{"compound": "triclinic Ti₁₅VO₂₄", "space_group": "No. 1", "method": "r2SCAN+U", "mean atomic volume [Å³ per atom]": 10.8}
{"compound": "Lu₂MnSe₄ spinel", "method": "DFT-r2SCAN", "largest atomic magnetic moment [Bohr magnetons]": 4.35, "μ_0M [T]": 0.00, "E(lowest non-FM order) − E(FM) [meV per magnetic atom]": -5}
{"compound": "orthorhombic Th₂NiZnGe₂(1 1 0) surface", "space_group": "No. 25", "method": "DFT-r2SCAN", "workfunction [eV]": 3.54}
{"compound": "Co2CrAl", "space_group": "Fm-3m", "system": "(210) surface", "method": "DFT-r2SCAN", "workfunction [eV]": 4.27}
{"compound": "orthorhombic Sb₂Se₅", "space_group": "No. 43", "method": "DFT-HSE06", "calculated E_g (direct) [eV]": 1.62}
{"compound": "SrO2", "space_group": "Immm", "expt.": "SrO2 (I4/mmm): volume 13.76 Å³/atom (diffraction)", "method": "DFT-r2SCAN", "mean atomic volume [Å³ per atom]": 15.2}
{"compound": "Ag3NbSe4", "space_group": "P-43m", "method": "r2SCAN+rVV10", "net magnetic moment μ [μB per atom]": 0.00}
{"compound": "triclinic C₁₆H₁₅N₃", "space_group": "No. 2", "method": "G0W0@r2SCAN, before the exciton", "one-shot GW bandgap before subtracting the exciton binding energy [eV]": 4.29}
{"compound": "monoclinic Y₂Al₃Si₂", "space_group": "No. 12", "method": "DFT-r2SCAN", "net magnetic moment μ [μB per atom]": 0.00}
{"compound": "orthorhombic Na₂UO₄", "space_group": "No. 56", "method": "r2SCANh", "net magnetic moment μ [μB per atom]": 0.00}
{"compound": "orthorhombic Ti₃TaN₂", "space_group": "No. 63", "method": "r2SCAN+DMFT at 600 K, paramagnetic", "DMFT mass enhancement": 1.12, "linear specific-heat coefficient γ (DMFT, per f.u.) [mJ/(mol K²)]": 5.9, "equal-time local moment from DMFT [Bohr magnetons]": 1.529, "DMFT persistent local moment [Bohr magnetons]": 0.06, "DMFT-calculated electronic gap of the paramagnet [eV]": 0.0}
{"compound": "sulphotsumoite (Bi₃Te₂S)", "method": "DFT-HSE06", "calculated E_g [eV]": 0.00}
{"compound": "trigonal CaSiTeO₆", "space_group": "No. 149", "method": "DFT-r2SCAN", "formation energy per atom [eV/atom]": -2.31}
{"compound": "NaCo(SO4)2", "space_group": "C2/m", "system": "no spin", "method": "r2SCAN+rVV10", "calculated E_g (direct) [eV]": 1.81}
{"compound": "epsilon-Cu₃Sn", "space_group": "No. 59", "expt.": "formation enthalpy -32.8 kJ/mol, or -0.085 eV/atom (orthorhombic Cu3Ti type)", "method": "DFT-r2SCAN", "formation energy per atom [eV/atom]": 0.03}
{"compound": "orthorhombic Ho₄AlS₂(0 1 2) surface", "space_group": "No. 63", "method": "r2SCAN+rVV10", "workfunction [eV]": 3.68}
{"compound": "rhombohedral Bi₂Te₃", "space_group": "No. 166", "method": "vdW-DF-cx", "net magnetic moment μ [μB per atom]": 0.00}
{"compound": "monoclinic SbI(1 0 1̄) surface", "space_group": "No. 12", "method": "r2SCAN+rVV10", "γ_surf [J m⁻²]": 0.19}
{"compound": "monoclinic BaMgFe₄O₇", "space_group": "No. 9", "method": "DFT-HSE06", "net magnetic moment μ [μB per atom]": 0.62}
{"compound": "rhombohedral ordered PbHf₀.₅Zr₀.₅O₃", "space_group": "No. 146", "method": "DFT-r2SCAN", "mean atomic volume [Å³ per atom]": 14.4}
{"compound": "Hf2NiAs", "space_group": "P21/m", "method": "DFT-r2SCAN", "D_calc [g cm⁻³]": 11.95, "ΔE vs. competing phases [meV atom⁻¹]": -34, "E_coh per atom [eV/atom]": 5.92, "DOS at the Fermi level [per eV per atom]": 0.54}
{"compound": "orthorhombic AsCl₃(0 1 1) surface", "space_group": "No. 19", "method": "r2SCAN+rVV10", "γ_surf [J m⁻²]": 0.11}
{"compound": "monoclinic Ag₃Hf₂F₁₄", "space_group": "No. 12", "method": "DFT-HSE06", "calculated E_g [eV]": 2.79}
{"compound": "orthorhombic CdVO₃", "space_group": "No. 62", "method": "PBEsol+DMFT at 600 K, paramagnetic", "maximum DMFT instantaneous local moment √⟨m_z²⟩ [Bohr magnetons]": 1.58, "maximum persistent local moment μ_loc (one Cartesian component, paramagnetic DMFT) [Bohr magnetons]": 1.00, "PM-phase electronic gap within DMFT [eV]": 0.9}